[GFN1-xTB (tight binding)] NbTi₃O₈ (No. 10), +2% biaxial strain in the (010) plane, other dimensions held: density of states within about 0.4 eV of the Fermi level = 0.280 states/eV per atom, energy relative to the unstrained cell = 5.192 meV/atom, mean in-plane stress, positive in tension = 4.541 GPa
[DFT-PBE] NaLiVO₂ (No. 8), +0.75% uniaxial strain along [010]: density of states within about 0.4 eV of the Fermi level = 0.458 states/eV per atom, largest spin moment on one atom = 1.788 μB, energy relative to the unstrained cell = 0.365 meV/atom, uniaxial stress, positive in tension = 1.259 GPa
[DFT-PBE] IrNi₂ (No. 140): density of states within about 0.4 eV of the Fermi level = 1.646 states/eV per atom, spin polarisation near the Fermi level = -17.91 %, largest spin moment on one atom = 0.369 μB
[DFT (r2SCAN)] HfTaN (No. 31), Pmn21 order with 42% unlike pairs: density of states within about 0.4 eV of the Fermi level = 0.335 states/eV per atom, energy relative to the Pm order with 50% unlike pairs = 8.093 meV/atom
[DFT-PBE] CaZnFe₄O₈ (No. 160), -4.5% uniaxial strain along [1-100] (remark: doubtful: the cells may differ in a second way, such as a distortion that only some of them made, so their differences needn't come from the stated change): density of states within about 0.4 eV of the Fermi level = 0.462 states/eV per atom, spin polarisation near the Fermi level = -26.57 %, largest spin moment on one atom = 3.641 μB, energy relative to the unstrained cell = 8.424 meV/atom, uniaxial stress, positive in tension = -5.716 GPa
[DFT (LDA)] paramelaconite (Cu₄O₃): density of states within about 0.4 eV of the Fermi level = 0.470 states/eV per atom, spin polarisation near the Fermi level = 2.84 %, largest spin moment on one atom = 0.145 μB [lab value: ordered moment = 0.46 μB (single crystal, for Cu, single-crystal neutron diffraction)]
[DFT (LDA)] SbVS₄ (No. 187), no spin (remark: doubtful): density of states within about 0.4 eV of the Fermi level = 0.617 states/eV per atom
[DFT-PBE] NbW₂MoS₈ (No. 44), -4.5% uniaxial strain along [001] (remark: doubtful: the average over energy may be far from the value at the Fermi level itself, and can even change the other way): density of states within about 0.4 eV of the Fermi level = 0.252 states/eV per atom